Computed values

Task: estimate the PBE result for AlBN3Sc (No. 156).
Answer: computed lowest direct band-gap energy E_dir 2.732 eV

Task: estimate the HSE06 result for InNaO8Re2 (No. 82).
Answer: computed lowest direct band-gap energy E_dir 2.623 eV

Task: estimate the PBE result for a 2D form of S4Se2W3 (-3% uniaxial strain along the shortest lattice vector).
Answer: computed lowest direct band-gap energy E_dir 2.095 eV

Q: What does HSE06@PBE give for Mg5ZnO6 (P31m) (at 20 GPa)?
A: The computed lowest direct band-gap energy E_dir is 5.354 eV.

Q: What does HSE06@PBE give for Al4PAsSb2 (Cm) (+2% biaxial strain in the (100) plane, other dimensions held)?
A: The computed lowest direct band-gap energy E_dir is 0.915 eV.

Q: What does HSE06@PBE give for CdCl4Zn (No. 12)?
A: The computed lowest direct band-gap energy E_dir is 5.183 eV.

Task: estimate the HSE06@PBE result for K5AuPBi (P63mc).
Answer: computed lowest direct band-gap energy E_dir 1.128 eV

Task: estimate the PBEsol result for O3SrTi (No. 99).
Answer: computed lowest direct band-gap energy E_dir 2.240 eV
When O3SrTi (cubic perovskite, Pm-3m) is measured, the smallest direct gap is 3.77 eV (single crystal, 300 K, spectroscopic ellipsometry).

Q: What does PBE0@PBE give for N2O3Zr3 (No. 63) (-0.5% axial strain in the [001] direction)?
A: The computed lowest direct band-gap energy E_dir is 5.238 eV.

Task: estimate the HSE06@PBE result for GaInSe4Tl2 (No. 121) (+3% axial strain in the [001] direction).
Answer: computed lowest direct band-gap energy E_dir 1.266 eV

Task: estimate the HSE06@PBE result for F5P (No. 194) (same cell size and shape as AsF5).
Answer: computed lowest direct band-gap energy E_dir 9.977 eV

Q: What does HSE06@PBE give for MgO4Zn3 (No. 121)?
A: The computed lowest direct band-gap energy E_dir is 3.108 eV.
In experiments on MgO4Zn3 (alloy, P63mc), the band gap is 3.83 eV (film, optical absorption).

Q: What does PBE0@PBE give for Cs2Se3 (No. 36)?
A: The computed lowest direct band-gap energy E_dir is 2.223 eV.

Task: estimate the HSE06@PBE result for Al2GaSb3 (No. 156) (-1.2% axial strain in the [0001] direction).
Answer: computed lowest direct band-gap energy E_dir 0.851 eV

Q: What does r²SCAN+rVV10 give for PtS2Se2Sn (No. 156)?
A: The computed lowest direct band-gap energy E_dir is 1.222 eV.

Q: What does r2SCAN give for ZrNBr (Pmmn) (on the lattice of ZrNI)?
A: The computed lowest direct band-gap energy E_dir is 2.205 eV.

Task: estimate the GW (G0W0 from PBE) result for 3C-AlN (-0.8% (001) biaxial strain).
Answer: computed lowest direct band-gap energy E_dir 5.624 eV
As measured, AlN (F-43m) has a smallest direct gap of 5.93 eV (film, spectroscopic ellipsometry).

Q: What does HSE06@PBE give for AlBaLaO4 (No. 107)?
A: The computed lowest direct band-gap energy E_dir is 4.718 eV.

Task: estimate the PBE result for MoO3 (No. 33) ([001]–[010] shear strain: +1.5%).
Answer: computed lowest direct band-gap energy E_dir 1.630 eV
In the lab, MoO3 (orthorhombic alpha-MoO3, Pnma) shows a smallest direct gap of 3.2 eV (nanostructure, diffuse reflectance spectroscopy).

Q: What does PBE0@PBE give for Si3GeO8 (Pmmm) (+1.5% uniaxial strain along [100], other dimensions held)?
A: The computed lowest direct band-gap energy E_dir is 6.581 eV.

Task: estimate the HSE06@PBE result for InGaAl2P4 (Cm) (-4.5% biaxial strain in the (001) plane, other dimensions held).
Answer: computed lowest direct band-gap energy E_dir 2.309 eV

Task: estimate the HSE06@PBE result for Mg2Sb2Sr (No. 164).
Answer: computed lowest direct band-gap energy E_dir 2.108 eV

Task: estimate the HSE06@PBE result for Ge4HfO16Si2Zr (No. 12) (-0.75% (001) biaxial strain).
Answer: computed lowest direct band-gap energy E_dir 3.723 eV

Task: estimate the HSE06@PBE result for Na2O6SnW (No. 148) (-0.75% (0001) biaxial strain).
Answer: computed lowest direct band-gap energy E_dir 4.951 eV